Simulation summary

hybrid DFT (HSE06) run on ReB2-type RuB2, [0001] axis strained uniaxially by -1% finished: theoretical bandgap = 0.0 eV; vs experiment: unstrained RuB2 (Pmmn): band gap = 0 eV (a metal, no gap)
DD-RSH-CAM run on ordered Ga0.5Al0.5N (Pmn21), -4.5% biaxial strain in (001), no Poisson relaxation finished: theoretical bandgap = 5.5 eV
DFT-PBEsol run on In2SnBr2I2 (C2/m) finished: theoretical bandgap = 1.0 eV
SOGGA run on CuAl (Pmma) finished: theoretical bandgap = 0.0 eV; vs experiment: CuAl (C2/m): band gap = 0 eV (metallic, no gap)
WC run on LaAgCdSb2 (P3m1) finished: theoretical bandgap = 0.3 eV
hybrid DFT (HSE06) run on LiIrS2 (R-3m) finished: theoretical bandgap = 2.1 eV
r²SCAN+D3(BJ) run on Pt3TeS2Se3 (P3m1) finished: theoretical bandgap = 0.0 eV
HSE12s+SOC run on CaLaRh2 (Fm-3m) finished: theoretical bandgap = 0.0 eV
hybrid DFT (HSE06) run on ordered Be2Zr0.5Ti0.5 (Immm), -0.5% isotropic strain within the (001) plane finished: theoretical bandgap = 0.0 eV
GFN1-xTB (tight binding) run on Ge13C (I-4m2), +2% isotropic strain within the (001) plane finished: theoretical bandgap = 0.0 eV
SOGGA11 run on ScBiSe (I4/mmm) finished: theoretical bandgap = 0.0 eV
revPBE0+SOC run on Li2TaNbO6 (Amm2), +1% biaxial strain in the (001) plane finished: theoretical bandgap = 5.9 eV
B1WC run on BaAu2SnS2Se2 (C2) finished: theoretical bandgap = 1.6 eV
HISS run on Cu2InGaS4 (I-4) finished: theoretical bandgap = 2.4 eV
GLLB-SC run on Be2Cd2SeTe3 (Amm2) finished: theoretical bandgap = 1.9 eV
DFT (r2SCAN) run on Cu2InGaSe4 (I-42m) (remark: doubtful: the gap is so narrow that the bands may be crossed or inverted) finished: theoretical bandgap = 0.1 eV
AM05 run on HfZr2SiO8 (I-42m), at p = 5 GPa finished: theoretical bandgap = 4.0 eV
optB88-vdW run on Ga4AlBAs6 (P3m1), on the lattice of Ga4AlBP6 (remark: doubtful: the gap is so narrow that the bands may be crossed or inverted) finished: theoretical bandgap = 0.1 eV
r²SCAN-L run on YCuMg5 (P4/mmm) finished: theoretical bandgap = 0.0 eV
DFT-PBEsol run on BeTe (P42/mnm) finished: theoretical bandgap = 1.8 eV; vs experiment: BeTe (zinc blende, F-43m): band gap = 2.8 eV (300 K, indirect, optical reflection)
hybrid DFT (HSE06) run on AgCu2AsTe4 (I-42m) (remark: doubtful) finished: theoretical bandgap = 0.2 eV
MGGAC run on B3P2Bi (P3m1), same cell size and shape as B3P2Sb finished: theoretical bandgap = 0.0 eV
HSE03+SOC run on TiW2 (Cmme) finished: theoretical bandgap = 0.0 eV
DFT (LDA) run on PbCd2S3 (Imm2), [001] axis strained uniaxially by +3% finished: theoretical bandgap = 1.6 eV
hybrid DFT (HSE06) run on NbVW (I4mm) finished: theoretical bandgap = 0.0 eV
vdW-DF-cx run on ordered Sr0.5Ca0.5Au (Amm2) finished: theoretical bandgap = 0.0 eV
hybrid DFT (HSE06) run on Ti5WC3 (P3m1) finished: theoretical bandgap = 0.0 eV
SCAN+rVV10 run on CoSi2 (I4/mcm), at p = 1.5 GPa finished: theoretical bandgap = 0.0 eV
rev-vdW-DF2 run on Y3As2Bi (P-3m1) finished: theoretical bandgap = 0.0 eV
hybrid DFT (HSE06) run on rhombohedral alite (Ca3SiO5), -1.2% isotropic strain within the (10-10) plane finished: theoretical bandgap = 4.8 eV
HISS run on Ba2MgIn3 (Cm), +0.75% biaxial strain in the (001) plane finished: theoretical bandgap = 0.0 eV
DD-PBE0 run on AgNa2BiBr6 (R3), on the lattice of KNa2BiBr6 finished: theoretical bandgap = 3.9 eV